First-principles data

formula; symmetry; case; theory; remark; result; observed
monoclinic WGeSi; No. 8; -1.5% uniaxial strain along [010]; DFT-r2SCAN; -; "density of states within about 0.4 eV of the Fermi energy 0.159 states/eV per atom; total energy per atom referenced to zero strain 3.931 meV per atom; applied uniaxial stress (σ > 0 for tension) -5.639 GPa"; -
monoclinic Pt8GeSi7; No. 6; -; DFT-PBEsol; -; density of states within about 0.4 eV of the Fermi energy 0.245 states/eV per atom; -
monoclinic Mo2WTaSe8; No. 8; +0.75% uniaxial strain along [010]; PBE+D3(BJ); doubtful; density of states within about 0.4 eV of the Fermi energy 0.271 states/eV per atom; -
cubic MoRe3O12; No. 229; on the lattice of W3MoO12; DFT-PBE; doubtful; density of states within about 0.4 eV of the Fermi energy 0.206 states/eV per atom; -
orthorhombic Ru3PbO8; No. 65; -; DFT-PBEsol; -; density of states within about 0.4 eV of the Fermi energy 0.583 states/eV per atom; -
orthorhombic Al12MoWTa2; No. 47; +4.5% shear strain between [001] and [010]; DFT-r2SCAN; doubtful; density of states within about 0.4 eV of the Fermi energy 0.351 states/eV per atom; -
orthorhombic Hf8CN3; No. 21; at 4 GPa; DFT-PBEsol; -; density of states within about 0.4 eV of the Fermi energy 0.404 states/eV per atom; -
monoclinic Sn2Ti2S5Se3; No. 6; -; r2SCAN+D3(BJ); -; density of states within about 0.4 eV of the Fermi energy 0.197 states/eV per atom; -
hexagonal CuTe; No. 194; -; DFT (LDA); -; density of states within about 0.4 eV of the Fermi energy 0.307 states/eV per atom; -
hexagonal Pt3Ru3Ce2B4; No. 191; +0.75% uniaxial strain along [0001]; DFT-PBEsol; doubtful; "density of states within about 0.4 eV of the Fermi energy 0.998 states/eV per atom; DOS spin polarization near EF 17.21 %; maximum local spin moment 0.280 μ_B"; -
trigonal Nb3CP2; No. 164; -; DFT (LDA); -; density of states within about 0.4 eV of the Fermi energy 0.672 states/eV per atom; -
monoclinic Cr3MoO8; No. 6; -; DFT-PBE; -; "density of states within about 0.4 eV of the Fermi energy 0.371 states/eV per atom; DOS spin polarization near EF 68.93 %; maximum local spin moment 2.057 μ_B"; -
monoclinic Cr3Nb2Zr3N8; No. 6; -; DFT-r2SCAN; -; "density of states within about 0.4 eV of the Fermi energy 0.258 states/eV per atom; DOS spin polarization near EF -18.63 %; maximum local spin moment 2.241 μ_B"; -
cubic MoTe2; No. 205; at 1.5 GPa; DFT (LDA); -; "density of states within about 0.4 eV of the Fermi energy 0.986 states/eV per atom; DOS spin polarization near EF -20.41 %; maximum local spin moment 1.260 μ_B"; -
monoclinic MoTi5C6; No. 12; -; DFT (LDA); -; density of states within about 0.4 eV of the Fermi energy 0.285 states/eV per atom; -
orthorhombic CrSb2; No. 43; +3% biaxial strain in the (010) plane; DFT-r2SCAN; -; "density of states within about 0.4 eV of the Fermi energy 0.289 states/eV per atom; maximum local spin moment 3.221 μ_B"; unstrained CrSb2 (marcasite, Pnnm): ordered moment = 1.94 μB (for Cr, neutron diffraction)